Computed values

Q: What does r2SCAN+D3(BJ) give for C$_{8}$H$_{7}$NTe$_{2}$ in P2$_{1}$?
A: The cell volume per atom is 13.1 A^3/atom.

Q: What does PBEsol give for Ru$_{6}$CoNi in Pm$\bar{3}$?
A: The cell volume per atom is 12.9 A^3/atom.

Q: What does r²SCAN give for RbVBr$_{6}$ in F$\bar{4}$3m?
A: The cell volume per atom is 35.0 A^3/atom.

Q: What does PET-MAD-S 1.6 (machine-learned potential) give for Li$_{2}$HgSiSe$_{3}$Te in Cm?
A: The cell volume per atom is 25.6 A^3/atom.

Task: estimate the SevenNet-l3i5 (machine-learned potential) result for MgRhCuZn in Pmmm.
Answer: cell volume per atom 14.4 A^3/atom

Task: estimate the HSE06 result for Fr$_{2}$KI$_{3}$ in P$\bar{3}$m1 (P-3m1 order with 17% unlike pairs).
Answer: cell volume per atom 56.7 A^3/atom

Q: What does PET-OMAD-S (machine-learned potential) give for Sn$_{5}$C$_{3}$Ge$_{2}$ in P3m1?
A: The cell volume per atom is 20.2 A^3/atom.

Task: estimate the SevenNet-l3i5 (machine-learned potential) result for Al$_{2}$Ge$_{2}$O$_{7}$ in C2/c.
Answer: cell volume per atom 11.9 A^3/atom
Experimentally, Al2Ge2O7 (C2/c) has a volume of 11.39 Å³/atom (diffraction).